DFT results

Compound & Symmetry & System & lab value & Functional & Computed band gap [eV] \\
\hline
CuBiS₂ & P3m1 & - & CuBiS2 (Pnma): band gap 1.65 eV & r2SCAN & 0.63 \\
Mn₃O₂F₄ & P4₁2₁2 & - & - & r2SCAN+U & 0.00 \\
GaBe₂LiSe₄ & I-4 & - & - & HSE06 & 3.08 \\
NbKSe₂ & P6₃/mmc & - & - & HSEsol & 1.20 \\
HfK₂S₃ & Cmc2₁ & - & - & r2SCAN & 2.40 \\
SnCoLi & F-43m & - & - & PBE & 0.00 \\
NaLuHgF6 & P-3 & - & - & PBE0 & 6.16 \\
ZrLi₂SiO₅ & P-1 & - & - & HSE06 & 6.25 \\
GdCl3 & P63/m & - & - & r2SCAN & 3.40 \\
half-Heusler SnPtTi & F-43m & spin-paired calculation & - & r2SCAN & 0.98 \\
RbLu2ScO5 & C2/m & - & - & G0W0 with spin-orbit coupling & 5.40 \\
Au₃KS₂ & P-3m1 & - & - & DD-r2SCANH with spin-orbit coupling & 2.18 \\
Na2SnF6 & Fddd & - & - & HSE06 & 7.47 \\
RuCl₂F₂ & Cmmm & - & - & r2SCAN+rVV10 & 1.29 \\
Ga₅CoYLi & P4/nmm & - & - & r2SCAN & 0.00 \\
SnKAs & P6₃mc & - & band gap 0.65 eV (powder, diffuse reflectance) & rev-vdW-DF2 & 0.35 \\
BaGeOTeSe & P2₁2₁2₁ & - & - & HSE06+D3 & 3.18 \\
Hf₂LiAsS₃ & P2₁/m & - & - & HSE06 & 0.71 \\
rock salt barium oxide & - & - & band gap 4.0 eV (rocksalt) & GW (G0W0@r2SCAN) & 3.84 \\
Se₈IBr & P1 & - & - & HSE06 & 1.48 \\
Hg₃Lu₂Sr₂O₈ & R-3m & - & - & HSE06 & 3.71 \\
BaU2O7 & I41/amd & - & - & HSE06 & 4.02 \\
SnSrAg₂Se₄ & I-42m & - & - & HSE06 & 0.37 \\
MgNaN & P-42₁m & - & - & HSE06 & 1.78 \\